Computed values

formula	space group	system	method	remark	result	measured
tetragonal URh2Si2	I4/mmm, tetragonal	ε_biax = +3.6% in the (110) plane	SevenNet-l3i5 (machine-learned potential)	-	V/N 17 Å3/atom	unstrained URh2Si2 (I4/mmm): volume 16.10 Å³/atom (diffraction)
hexagonal LiO	P63/mmc, hexagonal	-	DFT-LDA	-	calculated lowest direct band-gap energy E_dir 2.091 eV	optical gap 3.0 eV (powder, 295 K, UV/Vis diffuse reflectance)
orthorhombic LuF3	Pmmn, orthorhombic	constrained to the LaF3 lattice	HSE06 hybrid DFT	-	calculated lowest direct band-gap energy E_dir 7.925 eV; reciprocal of the direction-averaged inverse hole effective mass 2.344 m0	-
triclinic C22H12S4	P-1, triclinic	-	PBEsol+D3(BJ)	doubtful	reciprocal of the direction-averaged inverse hole effective mass 4.000 m0	-